Q: What does CHGNet 0.3.0 (machine-learned potential) give for RuCoNi [#11] (+1.5% isotropic strain within the (100) plane)?
A: The volume is 12 Å3/atom.

Q: What does PET-OMat-S (machine-learned potential) give for ZrTiWC [#187]?
A: The formation enthalpy is -0.2 eV/atom.

Q: What does PW91 give for Hf3N4 (trihafnium tetranitride) [#220]?
A: The volume is 16 Å3/atom.

Q: What does DFT-PBEsol give for MnCoP [Pnma]?
A: The lattice constant a is 5.771 Å, the b lattice parameter is 3.412 Å, the unit-cell edge length c is 6.592 Å, the crystallographic density D_x is 7.411 g cm⁻³, the mean nearest-neighbour distance is 2.228 Å and the minimum distance from P to its nearest neighbors is 2.157 Å.
When it is measured, a = 5.96, b = 3.49, c = 6.717 Å (diffraction, on the paper's own axes).

Task: estimate the DFT-PBE result for La2Fe3C6 [#65].
Answer: largest single-site spin moment (m_max) 1.570 μ_B

Task: estimate the DFT-PBE result for Sn5Si [#164] (remark: doubtful: the gap is so narrow that the bands may be crossed or inverted).
Answer: calculated direct band gap 0.058 eV

Q: What does DFT-r2SCAN give for B2NP [#156]?
A: The B_0 is 226 GPa.

Q: What does LAK give for rutile WO2 [P42/mnm]?
A: The average DOS within approximately ±0.2 eV of the Fermi level is 0.258 states/eV per atom.

Q: What does AM05 give for LaCaBi [#139]?
A: The average DOS within approximately ±0.2 eV of the Fermi level is 0.854 states/eV per atom.

Task: estimate the rev-vdW-DF2 result for PbSSe4 [#31].
Answer: formation enthalpy 0.0 eV/atom

Task: estimate the DFT (LDA) result for Co3PdSi4 [#146] (lattice parameters set to Co3NiSi4 values).
Answer: average DOS within approximately ±0.2 eV of the Fermi level 0.393 states/eV per atom

Task: estimate the DFT-r2SCAN result for wurtzite CdTe [P63mc].
Answer: lowest optical phonon frequency at Γ (imaginary shown as negative) 28.48 cm^-1